Calculated properties

Crystal	Symmetry	Theory	Remark	Volume [Å³/atom]	measured
tetragonal CaMgSe2	No. 123	SCAN	-	23.5	-
hexagonal Li3N	No. 191	DFT-PBEsol	-	10.9	volume = 11.36 Å³/atom (diffraction)
orthorhombic As2B3Sb	No. 44	DFT-PBEsol	-	15.0	-
monoclinic CoGe2NiPd2Si2	No. 6	DFT-PBE	-	14.4	-
Pt6SiGe2	P-6	DFT-PBEsol	-	14.9	-
Ba3NP	Pm-3m	DFT-r2SCAN	-	31.1	-
hexagonal As2Ca3Hg3P	No. 174	DFT-PBE	-	24.4	-
monoclinic MoS2Te2W	No. 8	PET-OMat-S+D3(BJ) (machine-learned potential)	-	21.4	-
Ge2BiSbS5	Cm	PET-OMat-S (machine-learned potential)	-	25.2	-
silver subfluoride (Ag2F)	-	DFT-r2SCAN	-	14.8	volume = 14.56 Å³/atom (diffraction)
tetragonal Al5NiPt2Ru2	No. 99	MACE-MPA-0 (machine-learned potential)	-	13.7	-
monoclinic GeHfN4Sn2	No. 8	optB88-vdW	-	16.0	-
monoclinic Co3Cu	No. 12	EAM (force field)	-	11.3	-
Si-I	-	DFT-PBE	-	20.5	volume = 20.02 Å³/atom (diffraction)
orthorhombic Bi2Se3	No. 62	DFT-PBEsol	-	27.4	volume = 28.11 Å³/atom (diffraction)
orthorhombic Pb2Se3Sn	No. 71	DFT-PBEsol	-	27.7	-
tetragonal Au2Ca2Pb	No. 127	PET-OMat-S (machine-learned potential)	doubtful: it relaxed to a cell whose proportions differ from the given one's by over 8%	25.5	volume = 24.72 Å³/atom (293 K, diffraction)
Cu2InGaO4	P-3m1	BLYP	-	13.5	-
monoclinic CdMg3O4	No. 6	DFT-PBEsol	-	12.9	-
trigonal Ge2SeSnTe2	No. 156	PET-OMat-S (machine-learned potential)	-	28.5	-
orthorhombic O8SiSn3	No. 65	DFT (LDA)	-	10.6	-
Cs2PbSnBr6	Fm-3m	DFT-PBEsol	-	39.3	-
tetragonal Ga2NbO8Ta	No. 122	MACE-MPA-0 (machine-learned potential)	-	12.6	-
tetragonal Au4Ti	No. 87	DFT-PBEsol	-	16.5	-
rhombohedral NaNbO3	No. 161	DFT-r2SCAN	-	12.0	volume = 11.93 Å³/atom (84 K, diffraction)
In3NAs2	Imm2	MACE-MPA-0 (machine-learned potential)	-	24.1	-
orthorhombic NbO8Ti2V	No. 21	DFT-PBEsol	-	11.6	-
rhombohedral SeSnTeZn	No. 160	rev-vdW-DF2	-	28.3	-
trigonal K3O2S	No. 143	SevenNet-l3i5 (machine-learned potential)	-	23.3	-
orthorhombic B2Co3Ni	No. 42	SevenNet-0 (machine-learned potential)	-	8.7	-
monoclinic NS2SeTl3	No. 8	DFT (LDA)	-	22.3	-
Ba3SrHg2Bi4	Cm	DFT-PBEsol	-	37.6	-